According to r2SCAN, TlSc3O6 [Ia-3] has a computed band gap of 2.1 eV. According to r2SCAN, Mg3Ti4GeO12 [R-3, #148] has a bulk modulus of 59 GPa. According to r2SCAN, TiOI2 [Cmc21, #36] has a formation energy of -1.7 eV per atom. According to r2SCAN+U, NaLiCa2Mn2V4(PO4)6 [P1, #1] has a volume of 11 Å³ per atom. According to r2SCAN+rVV10, AlAsO4 [R-3] has a bulk modulus of 85 GPa. In the lab, AlAsO4 (low-quartz type, P3121) shows a bulk modulus of 36 GPa (single crystal, single-crystal X-ray diffraction in diamond-anvil cell). At the r2SCAN level, a (100)-oriented surface of TaNiBe [P4/nmm, #129] shows a surface energy of 2.7 J/m². According to r2SCAN, K5Na24 [P-3m1, #164] has a net magnetic moment of 0.0 μB per atom. At the r2SCAN level, dimorphite (tetraarsenic trisulfide) [Pnma, #62] shows a density of 3.28 g/cm³, an energy above competing phases of 6 meV/atom and a cohesive energy of 3.04 eV/atom. Measurements on it find a density of 3.58 g/cm³ (dimorphite (II), natural mineral). At the r2SCAN level, MgTi4C2N3 [P3m1, #156] shows a formation energy of -1.3 eV per atom. According to r2SCAN, a (110)-oriented surface of Sr2HoOsO6 [I4/m, #87] has a surface energy of 1.3 J/m². At the r2SCAN+rVV10 level, LiTlBaMg(PO4)2(SO4) [P-3, #147] shows a computed least direct gap of 2.83 eV. At the r2SCAN level, Zr2Co3Sn2 [P-4m2, #115] (remark: the magnetic order is undecided) shows a net magnetic moment of 0.0 μB per atom. At the r2SCAN level, Rb2CdSiTe4 [I-42m] shows a net magnetic moment of 0.0 μB per atom. At the r2SCAN level, Co2AlB2 [Cmmm, #65] shows a shear modulus of 118 GPa and a Young's modulus of 303 GPa. According to r2SCAN, AgHf8C4S8 [P-3m1, #164] has a density of 7.87 g/cm³, an energy above competing phases of 95 meV/atom, a cohesive energy of 6.52 eV/atom and a states at Fermi level of 0.16 per eV per atom. According to r2SCAN, Sc3Si2 [P63mc, #186] has a formation energy of -0.8 eV per atom. According to r2SCAN+rVV10, BaHf2SnS6 [P21/m, #11] has a net magnetic moment of 0.0 μB per atom. At the r2SCAN level, Ca4Pd16Al4B [P4/mmm] (no spin) shows a density of 8.38 g/cm³, a cohesive energy of 4.57 eV/atom and a states at Fermi level of 0.185 per eV per atom. According to r2SCAN+U, CsFeSi2O6 [P1, #1] has a net magnetic moment of 0.0 μB per atom. At the r2SCANh level, Ca6Cu6BiP5 [P-62m] shows a net magnetic moment of 0.0 μB per atom. According to r2SCAN, Ba2RuGe3 [P-62m, #189] has a volume of 26 Å³ per atom. At the r2SCANh level, half-Heusler ScRhTe shows a formation energy of -1.3 eV per atom. According to r2SCAN+rVV10, a (011)-oriented surface of gallium monoarsenide [Pnma, #62] has a surface energy of 0.6 J/m². In the lab, GaAs (F-43m) shows a surface energy of 0.76 J/m² (single crystal, (110) face, double cantilever beam). According to r2SCAN+rVV10, TlSc3S5 [Pnma, #62] has a formation energy of -1.9 eV per atom. At the r2SCAN level, GdY2Sc3O6(O2)3 [Cm, #8] (remark: the magnetic order is undecided) shows a largest atomic moment of 6.83 μB, a magnetisation of 0.38 T and a lead of parallel spins over the best other order of 0.0 meV per magnetic atom. According to r2SCAN, KHg4Ga5Se6S6 [P1, #1] has a computed least direct gap of 1.52 eV. At the r2SCAN level, a (312)-oriented surface of PbSiO4 [I41/amd, #141] shows a surface energy of 0.9 J/m². According to r2SCAN, SnMoO4 [P213, #198] has a bulk modulus of 20 GPa. At the r2SCAN+rVV10 level, Sc7InGa2S12 [P-1, #2] shows a density of 3.33 g/cm³, an energy above competing phases of 62 meV/atom and a cohesive energy of 5.22 eV/atom. According to r2SCAN, a (01-12)-oriented surface of CeSc3In4(BO3)8 [R-3, #148] has a surface energy of 0.9 J/m². According to r2SCAN, Sr3SnS4 [I-43m, #217] has a net magnetic moment of 0.0 μB per atom. At the r2SCANh level, Zn16TiSi15N32 [P1, #1] shows a density of 4.93 g/cm³ and an energy above competing phases of 7 meV/atom.